DFT results

## delafossite CuLaO2
DFT-r2SCAN results
mean lattice thermal conductivity at 300 K: 14.70 W/(m K)
lattice thermal conductivity across the c axis at 300 K: 12.39 W/(m K)
lattice thermal conductivity along the c axis at 300 K: 19.33 W/(m K)
mean lattice thermal conductivity at 300 K with a single isotope of each element: 14.76 W/(m K)

## aluminium antimonide (AlSb)
DFT-r2SCAN results
mean lattice thermal conductivity at 300 K: 61.70 W/(m K)
mean lattice thermal conductivity at 300 K with a single isotope of each element: 65.13 W/(m K)
measured: thermal conductivity 0.57 W/(cm K), or 57 W/(m K) (cubic, 300 K)

## AlBN2 [P3m1], biaxial ε∥ = +0.5%, (0001) plane
PET-MAD-S 1.6 (machine-learned potential) results
mean lattice thermal conductivity at 300 K: 18.88 W/(m K)
lattice thermal conductivity across the c axis at 300 K: 13.72 W/(m K)
lattice thermal conductivity along the c axis at 300 K: 29.18 W/(m K)
mean lattice thermal conductivity at 300 K with a single isotope of each element: 19.01 W/(m K)

## O3-NaCoO2 [R-3m]
DFT-r2SCAN results
mean lattice thermal conductivity at 300 K: 41.09 W/(m K)
lattice thermal conductivity across the c axis at 300 K: 53.72 W/(m K)
mean lattice thermal conductivity at 300 K with a single isotope of each element: 41.12 W/(m K)
measured: thermal conductivity 37 W/(m K) (in the basal plane, 300 K)

## monoclinic hafnium dioxide [P21/c], under uniaxial strain of -1.2% in the [100] direction
PET-MAD-S 1.6 (machine-learned potential) results
mean lattice thermal conductivity at 300 K: 12.79 W/(m K)
mean lattice thermal conductivity at 300 K with a single isotope of each element: 12.84 W/(m K)
measured: unstrained HfO2 (monoclinic, P21/c): thermal conductivity 1.14 W/(m K)

## silver indium gallium oxide Ag2InGaO4 [R-3m], 1/1 superlattice
PET-OMAD-S+D3(BJ) (machine-learned potential) results
mean lattice thermal conductivity at 300 K: 13.11 W/(m K)
lattice thermal conductivity across the c axis at 300 K: 13.09 W/(m K)
lattice thermal conductivity along the c axis at 300 K: 13.16 W/(m K)
mean lattice thermal conductivity at 300 K with a single isotope of each element: 13.21 W/(m K)

## magnesium zinc oxide Mg2ZnO3 [Cmc21]
DFT-r2SCAN results
mean lattice thermal conductivity at 300 K: 29.05 W/(m K)
mean lattice thermal conductivity at 300 K with a single isotope of each element: 30.84 W/(m K)

## sodium lutetium sulfide (NaLuS2) [R-3m]
PET-OMat-S (machine-learned potential) results
mean lattice thermal conductivity at 300 K: 3.889 W/(m K)
lattice thermal conductivity across the c axis at 300 K: 4.777 W/(m K)
lattice thermal conductivity along the c axis at 300 K: 2.113 W/(m K)
mean lattice thermal conductivity at 300 K with a single isotope of each element: 3.899 W/(m K)

## scandium gallium aluminum nitride ScGaAlN3 [Imm2], under an applied pressure of 2.5 GPa
PET-OMAD-S (machine-learned potential) results
mean lattice thermal conductivity at 300 K: 8.910 W/(m K)
mean lattice thermal conductivity at 300 K with a single isotope of each element: 8.931 W/(m K)

## B3N2P [I-4m2], under an applied pressure of 20 GPa
PET-OMat-S (machine-learned potential) results
mean lattice thermal conductivity at 300 K: 275.4 W/(m K)
lattice thermal conductivity across the c axis at 300 K: 318.3 W/(m K)
mean lattice thermal conductivity at 300 K with a single isotope of each element: 307.5 W/(m K)

## indium aluminum arsenide InAl2As3 [Imm2], under an applied pressure of 1 GPa
PET-OMat-S+D3(BJ) (machine-learned potential) results
mean lattice thermal conductivity at 300 K: 20.84 W/(m K)
mean lattice thermal conductivity at 300 K with a single isotope of each element: 20.87 W/(m K)

## MgZnSi2P4 [I-4]
DFT-r2SCAN results
mean lattice thermal conductivity at 300 K: 19.31 W/(m K)
lattice thermal conductivity across the c axis at 300 K: 18.70 W/(m K)
lattice thermal conductivity along the c axis at 300 K: 20.53 W/(m K)
mean lattice thermal conductivity at 300 K with a single isotope of each element: 19.91 W/(m K)

## GaAl3N4 [P-43m], at 10 GPa
PET-OMat-S (machine-learned potential) results
mean lattice thermal conductivity at 300 K: 139.1 W/(m K)
mean lattice thermal conductivity at 300 K with a single isotope of each element: 148.5 W/(m K)

## gallium(III) arsenide (GaAs)
PET-OMAD-S (machine-learned potential) results
mean lattice thermal conductivity at 300 K: 32.49 W/(m K)
mean lattice thermal conductivity at 300 K with a single isotope of each element: 33.05 W/(m K)
measured: thermal conductivity 0.44 W/(cm K) (zincblende, 300 K)

## Mg4SiGeO8 [F-43m]
DFT-r2SCAN results
mean lattice thermal conductivity at 300 K: 25.11 W/(m K)
mean lattice thermal conductivity at 300 K with a single isotope of each element: 25.96 W/(m K)

## Ga3Sb2N [Cmc21]
DFT-r2SCAN results
mean lattice thermal conductivity at 300 K: 15.03 W/(m K)
mean lattice thermal conductivity at 300 K with a single isotope of each element: 15.40 W/(m K)